First-principles data

At the DFT (PBEsol) level, GeSi₃O₈ (space group P-4) shows an a-axis length of 4.971 angstrom and a cell parameter along the c axis of 7.433 angstrom.
According to r2SCAN meta-GGA, a (010) slab of Ge₂STe (space group Cm) (8.1 Å thick film) has a calculated lowest direct bandgap of 1.290 eV.
At the HSEsol level, a (100) slab of Na₄MgTe₂Cl₂ (space group I4/mmm) (8.8 Å thick film) shows a calculated band-gap energy of 1.9 eV.
At the PET-OMat-S (machine-learned potential) level, As at the Si position in Ge₂Si (space group P2₁/m) (1-in-8 replacement) shows a substitutional energy of 0.2 eV.
According to HSE06 hybrid DFT, a (11-20) slab of Ge₃SSeTe (space group P3m1) (7.9 Å thick film) (remark: doubtful: the cells may differ in a second way, such as a distortion that only some of them made, so their differences needn't come from the stated change) has a calculated lowest direct bandgap of 1.221 eV.
At the MACE-MPA-0 (machine-learned potential) level, La₈O₄Se₃S₅ (space group P1) shows a ΔHf of -2.7 eV per atom.
According to DFT (PBE), Zn₁₀S₆Te₃Se (space group P1) (remark: doubtful: it includes the strain energy of another functional's geometry) has a ΔHf of -0.6 eV per atom.
According to DFT (PBE), InGa₂Al₃P₆ (space group Cm) has an εs of 12.
At the DFT (PBEsol) level, ScAl₂Ga₃As₆ (space group P31m) shows a CBM effective mass of 0.08 m_0.
According to r²SCAN+D4, neutral antisite In on the Ga sublattice (next to 1 As and 3 P) in In₂Ga₂P₃As (space group R3m) (supercell size: 32 atoms, reference: pure elements) (remark: doubtful: it includes the strain energy of another functional's geometry) has a defect formation energy of 0.1 eV.
According to DFT (PBE), a (110) slab of NaAgCl₂ (space group P4/mmm) (11.0 Å thick film) has an ionization energy of 5.0 eV.
At the HSE06@PBE level, a sheet of Janus SnSSe (space group P3m1) (2 layers) shows a calculated band-gap energy of 1.5 eV. In the lab, SnSSe (alloy, P-3m1) shows a band gap of 1.59 eV (nanostructure, diffuse reflectance).
According to SCAN, Hf₂SnSiO₈ (space group I-4m2) has a directional harmonic mean hole mass ⟨1/mh*⟩⁻¹ of 3.663 m_0.
According to r2SCAN meta-GGA, a (110) slab of antifluorite Li₂Se (17.0 Å thick film) has an EA of 1.9 eV.
At the DFT-LDA level, a (10-10) slab of NbMn (space group R-3m) (6.0 Å thick film) (remark: doubtful) shows an E_vac − EF of 3.8 eV.
At the PET-MAD-S 1.6 (machine-learned potential) level, Mg₅Au (space group R32) shows a V/N of 20 A^3/atom.
According to DFT (PBEsol), a sheet of BiSbSe2Te (space group R3m) (2 layers) has an EA of 4.8 eV.
At the DFT (PBE) level, a (11-20) slab of Mg₂HgZnTe₄ (space group R3m) (9.1 Å thick film) shows a calculated lowest direct bandgap of 1.551 eV.
At the DFT (PBEsol) level, TaNbCN (space group P3m1) shows an electronic density of states near the Fermi level (within about 0.4 eV) of 0.380 states/eV per atom.
At the DFT (PBE) level, TiSiC2 (space group P63mc) shows a CBM effective mass of 0.39 m_0.
At the rVV10 level, F at the O position in α-SnO (space group P4/nmm) (1-in-16 replacement) shows an electronic density of states near the Fermi level (within about 0.4 eV) of 0.092 states/eV per atom.
According to r²SCAN+D3(BJ), P-AuBr has a CBM effective mass of 0.71 m_0.
At the PBEsol+D3 level, a (010) slab of Ga₂AlAs₂Sb (space group Cm) (4.2 Å thick film) shows an ionization energy of 5.1 eV.
According to DFT (PBEsol), the (100) surface of Ag2PdSn (space group Pmn21) (7.0 Å film) has a mean nearest-neighbour distance of 2.805 angstrom, a film thickness (nucleus to nucleus) of 4.824 angstrom and a min. internuclear distance of 2.718 angstrom.